First-principles data

Task: estimate the DFT (PBE) result for orthorhombic Cu$_{3}$Al (Pmmn).
Answer: V/N 12.5 Å3/atom

Task: estimate the r²SCAN+rVV10 result for the zinc blende BSb (110) surface (7.5 Å slab).
Answer: E$_{vac}$ − E$_{VBM}$ 4.95 eV

Q: What does WC give for a (001) film of MoNi (about 11 Å thick ({001} on the underlying tetragonal axes), with Nb for the outermost Mo)?
A: The DOS near E$_{F}$ (about ±0.2 eV) is 1.196 states/eV per atom and the largest local spin magnetic moment μ$_{spin}$ is 0.000 μ_B.

Task: estimate the PW91 result for the point defect $\mathrm{Vac_{O}}^{×}$ (next to 3 Mg and 1 Zn) in trigonal MgCaZnO$_{3}$ (P3m1) (24-atom supercell).
Answer: theoretical max. energy gap near E$_{F}$ 1.289 eV and theoretical E$_{LUMO}$ − E$_{HOMO}$ 1.289 eV

Q: What does PBE+D3(BJ) give for the (11-20) surface of CsCd4P3 (R-3m) (4.3 Å film) (remark: doubtful: it includes the strain energy of another functional's geometry)?
A: The surface energy σ is 0.61 J m⁻².

Task: estimate the DFT (PBEsol) result for the orthorhombic TaNb$_{2}$N$_{3}$ (010) surface (Amm2) (5.9 Å slab).
Answer: mean nearest-neighbour distance 2.102 Å, film thickness measured between the outermost atomic centers 4.245 Å and shortest interatomic distance d$_{min}$ 2.038 Å

Task: estimate the rev-vdW-DF2 result for a neutral Mo interstitial in WMoTe4 (P-6m2) (24-atom cell).
Answer: maximum host-atom displacement Δr$_{max}$ 1.502 Å

Task: estimate the DFT (PBE) result for the point defect $\mathrm{Ga_{In}}^{×}$ in rhombohedral InGaNAs (R3m) (28-atom supercell).
Answer: DOS near E$_{F}$ (about ±0.4 eV) 0.101 states/eV per atom

Task: estimate the MACE-MPA-0 (machine-learned potential) result for La2WO6 (R-3).
Answer: V/N 19.3 Å3/atom
Measurements on La2WO6 (Pmn21) find a volume of 15.04 Å³/atom (298 K, diffraction).

Q: What does BLYP give for the point defect $\mathrm{N_{O}}$ (site 3 of 4) in TiO$_{2}$-B (x_N = 6.25%)?
A: The net spin magnetic moment per cell is 1 μ_B and the largest local spin magnetic moment μ$_{spin}$ is 0.762 μ_B.

Q: What does MACE-MPA-0 (machine-learned potential) give for a neutral Nb vacancy in beta-Nb2N (P-31m) (27-atom cell, N-rich)?
A: The E$_{form}$ is 1.24 eV.

Task: estimate the DFT (PBE) result for the (001) surface of rock-salt ZnO (Fm-3m) (12.8 Å film).
Answer: E$_{vac}$ − E$_{VBM}$ 5.21 eV
Experimentally, ZnO (P63mc) has an ionisation energy of 7.7 eV (hole-blocking layer, quoted as HOMO level).